Computed values

* C16H12CdN2O8 [P2/c]: r2SCAN with spin–orbit coupling r²SCAN bandgap including SOC 2.76 eV
* NH4B3O5 [C2/c]: r2SCAN with spin–orbit coupling r²SCAN bandgap including SOC 6.45 eV
* FeSi-type ruthenium monosilicide: r2SCAN with spin–orbit coupling r²SCAN bandgap including SOC 0.22 eV [experiment: band gap = 0.26 eV (electrical transport)]
* SrZn2AsN [Cmcm]: r2SCAN with spin–orbit coupling r²SCAN bandgap including SOC 0.27 eV
* SrIn2SnCl6 [R3]: r2SCAN with spin–orbit coupling r²SCAN bandgap including SOC 2.97 eV
* K4CoIr3S8 [R-3m]: r2SCAN with spin–orbit coupling r²SCAN bandgap including SOC 0.94 eV
* ZrGeTe3 [Pnma]: r2SCAN with spin–orbit coupling r²SCAN bandgap including SOC 0.08 eV
* MgAtBr [C2/m]: r2SCAN with spin–orbit coupling r²SCAN bandgap including SOC 2.67 eV